Simulation summary

crystal, symmetry, system, experiment, method, remark, result
tetragonal lutetium rhodium boride LuRhB, I4_1md, -, -, r2SCAN meta-GGA, -, E_form -0.66 eV atom⁻¹
orthorhombic intermetallic Ti2PdCu, Pmmn, -, -, DFT (PBE), -, volume 15.0 Å3/atom
monoclinic K2NaIF2, P2_1/m, -, -, r2SCAN meta-GGA, -, calculated band gap 4.06 eV
tetragonal FeCrI2F2, I4_122, -, -, r²SCAN+U, -, calculated band gap 1.34 eV
MgCdS2, I-42d, -, -, HSE06 hybrid DFT, -, calculated smallest direct gap 3.27 eV
orthorhombic potassium niobium tungsten oxide KNbWO6, Pmn2_1, -, -, "PBEsol, harmonic", -, "lowest zone-centre optic phonon wavenumber calculated with PBEsol (negative when imaginary) 76 1/cm; highest zone-centre vibrational frequency in PBEsol neglecting LO–TO splitting 973 1/cm; minimum phonon wavenumber over wave vectors that double the unit cell (DFT-PBEsol, negative when imaginary) 47 1/cm; PBEsol frequency of the most unstable phonon mode (negative, or 0 if no mode is unstable) 0 1/cm; maximum lattice vibrational frequency at the PBEsol level 976 1/cm; average phonon frequency (PBEsol) 352 1/cm"
monoclinic lithium cobalt(II) phosphate (LiCoPO4), Cc, element: Li, -, r²SCAN+U, -, avg. E_bind of Li in the lattice 4.58 eV atom⁻¹; average voltage for full Li extraction 4.58 V; Li-induced volumetric strain with respect to the empty framework -0.5 %; energy of the fully Li-extracted structure relative to competing phases 65 meV per atom; average deinsertion voltage V_av (100% of Li removed) 4.58 V
α-quartz silicon(IV) oxide, P3_221, -, "SiO2 (P42/mnm): optical gap = 8.75 eV (single crystal, 290 K, optical absorption threshold)", evGW0 from r²SCAN, -, evGW0 direct band gap 10.46 eV
NaReO4, I41/a, -, -, r²SCAN+rVV10, -, net spin moment 0.00 μB per atom
tetragonal Rb2Mn2OSe2, I4/mmm, -, -, r2SCAN meta-GGA, -, ρ 4.66 g/cm³; E_compound − E_competing phases 123 meV per atom; cohesive energy of the solid 3.61 eV atom⁻¹
cubic trisodium orthovanadate (Na3VO4), P-43m, -, -, HSE06 hybrid DFT, -, calculated band gap 5.61 eV
cubic manganese vanadium oxide Mn3VO4, Pm-3m, -, -, PBE+U, -, E_form -2.00 eV atom⁻¹
triclinic SbPO2F4, P-1, -, -, r²SCAN+D4, -, net spin moment 0.00 μB per atom
hexagonal vanadium manganese antimonide VMnSb, P-62m, -, -, r2SCAN meta-GGA, -, calculated band gap 0.00 eV
NaLa2PS2, P63/mmc, -, -, r2SCAN meta-GGA, -, E_form -2.00 eV atom⁻¹
monoclinic CuNiTe2O8, P2_1/c, -, -, r2SCAN meta-GGA, -, maximum altermagnetic spin splitting 0.23 eV; mean altermagnetic spin-splitting energy ⟨ΔE⟩ 0.037 eV; energy gain of the most stable altermagnetic configuration over the lowest non-altermagnetic one 1.4 meV per magnetic atom
monoclinic niobium(IV) oxychloride (NbOCl2), P2_1/c, -, -, r²SCAN+rVV10, -, volume 20.1 Å3/atom
rhombohedral barium bismuth iridium oxide Ba2BiIrO6, R-3, -, -, r2SCAN meta-GGA, -, largest site-resolved magnetic moment 0.85 μB; magnetization 0.00 T; energy by which FM order is favored over the best competing order -3 meV per magnetic atom
rhombohedral intermetallic Pd2Sn3Bi, R3m, -, -, r2SCAN meta-GGA, -, net spin moment 0.00 μB per atom
orthorhombic lead manganese niobium oxide Pb2MnNbO6, I2_12_12_1, -, -, r²SCAN+rVV10, -, largest site-resolved magnetic moment 2.46 μB; magnetization 0.00 T; magnitude of the spin polarisation of the Fermi-level density of states 0.0 %; energy by which FM order is favored over the best competing order -6 meV per magnetic atom
SCl4, I-43m, -, -, PBE+D3, -, volume 26.3 Å3/atom
triclinic lithium cobalt tungsten oxide Li2CoW2O8, P-1, -, volume = 10.49 Å³/atom (diffraction), r²SCAN+U, -, volume 10.4 Å3/atom
tetragonal technetium aluminum silicide TcAlSi, P4/nmm, -, -, r2SCAN meta-GGA, -, E_form -0.68 eV atom⁻¹
monoclinic sodium nickel oxide NaNi2O4, P2_1/m, -, -, r²SCAN+U, -, ρ 4.43 g/cm³; E_compound − E_competing phases -2 meV per atom
tetragonal yttrium cadmium germanide Y2CdGe2, P4/mbm, -, -, r2SCAN meta-GGA, -, ρ 6.46 g/cm³; E_compound − E_competing phases -37 meV per atom; cohesive energy of the solid 4.23 eV atom⁻¹; total DOS at the Fermi energy 0.28 per eV per atom
tetragonal cobalt(II) metavanadate (CoV2O6), I4/mmm, -, "CoV2O6 (P-1): saturation moment per atom = 0.3222 μB (powder, in a saturating field, 2 K, magnetisation isotherm)", r²SCAN+U, -, net spin moment 0.00 μB per atom
tetragonal cesium manganese fluoride CsMn2F5, I422, -, -, r2SCAN meta-GGA, -, ρ 3.55 g/cm³; E_compound − E_competing phases 164 meV per atom; cohesive energy of the solid 4.23 eV atom⁻¹
orthorhombic lithium titanium oxide Li3Ti4O9, Amm2, -, -, DFT (PBEsol), -, volume 10.1 Å3/atom
BaPdF4, I4/mcm, -, -, r2SCAN meta-GGA, -, bulk elastic modulus 62 GPa
norbergite-type Fe3BO6, -, -, volume = 9.60 Å³/atom (diffraction), HSE06 hybrid DFT, -, volume 9.5 Å3/atom
β-ytterbium orthoborate, -, -, -, r2SCAN meta-GGA, the magnetic order is undecided, largest site-resolved magnetic moment 0.93 μB; magnetization 0.20 T; energy by which FM order is favored over the best competing order 1 meV per magnetic atom
tetragonal Ba2Cr3O4Cl2, I4/mmm, -, -, r2SCAN meta-GGA, the magnetic order is undecided, largest site-resolved magnetic moment 2.89 μB; magnetization 0.00 T